Simulation summary

formula; symmetry; case; functional; result; experiment
MnCuO2; C2/m; -; r²SCAN+U; "gain of a spin spiral over the lowest collinear order 0.0 meV per magnetic atom; share of a twist's cost that competing couplings take away 30 %; angle from collinear of the spiral's nearest spins that turn 0.00 °; twist of the spin spiral 0 ° per nm"; -
calcite-type AlBO3; R-3c; -; r²SCAN; bulk modulus 227 GPa; bulk modulus 207.2 GPa (synchrotron powder XRD in a diamond anvil cell at room temperature)
Y2SeS2; Pnma; -; r²SCAN; volume 22.7 Å³ per atom; -
Ga3Mn2; P4/m; (100) surface; r²SCAN; surface energy 1.13 J/m²; -